{"formula": "CoCuAl", "sg": "Pmmm", "xc": "MACE-MPA-0 (machine-learned potential)", "mean atomic volume [A^3/atom]": 14.8}
{"formula": "Bi1 Co1 Zr1", "sg": "F-43m", "xc": "r2SCAN", "mean atomic volume [A^3/atom]": 19.7}
{"formula": "PbGe", "sg": "R-3m", "xc": "LDA", "mean atomic volume [A^3/atom]": 26.2}
{"formula": "Ba2 O6 Pb1 Ru1", "sg": "P4/mmm", "xc": "MACE-MPA-0 (machine-learned potential)", "mean atomic volume [A^3/atom]": 15.2}
{"formula": "Sn1 Te2", "sg": "Fd-3m", "xc": "MACE-MPA-0 (machine-learned potential)", "mean atomic volume [A^3/atom]": 33.9}
{"formula": "O2 Zr1", "sg": "P42/nmc", "xc": "PET-OMat-S+D3(BJ) (machine-learned potential)", "mean atomic volume [A^3/atom]": 11.3, "observed": "volume = 11.16 Å³/atom (diffraction)"}
{"formula": "In1 Pt5 Si1", "sg": "P4/mmm", "xc": "PBEsol", "mean atomic volume [A^3/atom]": 15.7}
{"formula": "cristobalite-type BAsO4", "sg": "I-4", "xc": "PBE", "mean atomic volume [A^3/atom]": 12.0, "observed": "volume = 11.26 Å³/atom (diffraction)"}
{"formula": "C1 Nb1", "sg": "P63/mmc", "xc": "MACE-MPA-0 (machine-learned potential)", "mean atomic volume [A^3/atom]": 13.2, "observed": "C1 Nb1 (Fm-3m): volume = 11.16 Å³/atom (diffraction)"}
{"formula": "Co8 Ir1 Rh1", "sg": "P3m1", "case": "+1.5% (0001) biaxial strain", "xc": "MACE-MPA-0 (machine-learned potential)", "mean atomic volume [A^3/atom]": 12.1}
{"formula": "Ga1 In2 N3", "sg": "P3m1", "xc": "PBEsol", "mean atomic volume [A^3/atom]": 14.1}
{"formula": "In3 O6 Sc1", "sg": "R3", "case": "-1% (0001) biaxial strain", "xc": "PET-MAD-S 1.6 (machine-learned potential)", "mean atomic volume [A^3/atom]": 12.3}
{"formula": "Se5 Ta1 V1", "sg": "Pm", "xc": "PET-OMAD-S (machine-learned potential)", "mean atomic volume [A^3/atom]": 28.0}
{"formula": "ScBP2", "sg": "C2/m", "xc": "PBE", "mean atomic volume [A^3/atom]": 14.8}
{"formula": "Nb1 Si2 Zr1", "sg": "Pmc21", "xc": "PBE", "mean atomic volume [A^3/atom]": 16.6}
{"formula": "Al1 S4 V1", "sg": "I-4", "xc": "PBEsol", "mean atomic volume [A^3/atom]": 22.2}
{"formula": "Ca3Cu2NiSn3", "sg": "Imm2", "xc": "PBE", "mean atomic volume [A^3/atom]": 22.2}
{"formula": "Mo1 S2 Se2 W1", "sg": "P-6m2", "case": "+1% strain applied along the [1-100] axis", "xc": "rev-vdW-DF2", "mean atomic volume [A^3/atom]": 19.3}
{"formula": "ordered In0.75Al0.25As", "sg": "R3m", "xc": "PBE+D3(BJ)", "mean atomic volume [A^3/atom]": 27.3}
{"formula": "γ-Ca2SiO4", "sg": "Pnma", "case": "+2% (100) biaxial strain", "xc": "PET-OMat-S (machine-learned potential)", "mean atomic volume [A^3/atom]": 14.4, "observed": "unstrained Ca2SiO4 (Pnma): volume = 13.72 Å³/atom (diffraction)"}
{"formula": "low quartz (SiO2)", "case": "-3% strain applied along the [1-100] axis", "xc": "PET-OMAD-S (machine-learned potential)", "mean atomic volume [A^3/atom]": 12.6, "observed": "unstrained SiO2 (P3221): volume = 12.56 Å³/atom (298 K, diffraction)"}
{"formula": "C1 Si3", "sg": "R3m", "case": "-1.5% strain applied along the [1-100] axis", "xc": "Tersoff (force field)", "mean atomic volume [A^3/atom]": 14.3}
{"formula": "B2 C2 La1", "sg": "P4/mbm", "case": "+1% strain applied along the [110] axis", "xc": "PBEsol", "mean atomic volume [A^3/atom]": 11.4, "observed": "unstrained B2 C2 La1 (P4/mbm): volume = 11.55 Å³/atom (diffraction)"}
{"formula": "Ag2 As2 Cu1 Hg1 S6", "sg": "P1", "xc": "PET-OMat-S (machine-learned potential)", "mean atomic volume [A^3/atom]": 22.4}
{"formula": "S5 Se1 Sn3", "sg": "P3m1", "case": "+2% strain applied along the [11-20] axis", "xc": "PBE+D3(BJ)", "mean atomic volume [A^3/atom]": 23.2}
{"formula": "Li1 Sb1 Zn1", "sg": "P63mc", "xc": "PET-OMat-S (machine-learned potential)", "mean atomic volume [A^3/atom]": 20.7}
{"formula": "Ru", "sg": "Im-3m", "xc": "LDA", "mean atomic volume [A^3/atom]": 13.4, "observed": "Ru (P63/mmc): volume = 13.55 Å³/atom (diffraction)"}
{"formula": "Ir4 Si4 Ta2 Ti1 Zr1", "sg": "Pm", "xc": "PET-OMAD-S (machine-learned potential)", "mean atomic volume [A^3/atom]": 14.8}
{"formula": "Li2TaNbO6", "sg": "R-3", "case": "+3.6% biaxial strain in the (0001) plane", "xc": "MACE-MPA-0 (machine-learned potential)", "mean atomic volume [A^3/atom]": 11.5}
{"formula": "O6 Pb1 Sn1 Ti2", "sg": "Fm-3m", "xc": "PBEsol", "mean atomic volume [A^3/atom]": 12.0}
{"formula": "As1 B1 In1 N1", "sg": "P3m1", "case": "at 2 GPa", "xc": "rev-vdW-DF2", "mean atomic volume [A^3/atom]": 14.4}
{"formula": "Al1 Cu2 Ga1 O4", "sg": "P2/m", "case": "at 7.5 GPa", "xc": "MACE-MPA-0+D3(BJ) (machine-learned potential)", "mean atomic volume [A^3/atom]": 10.2}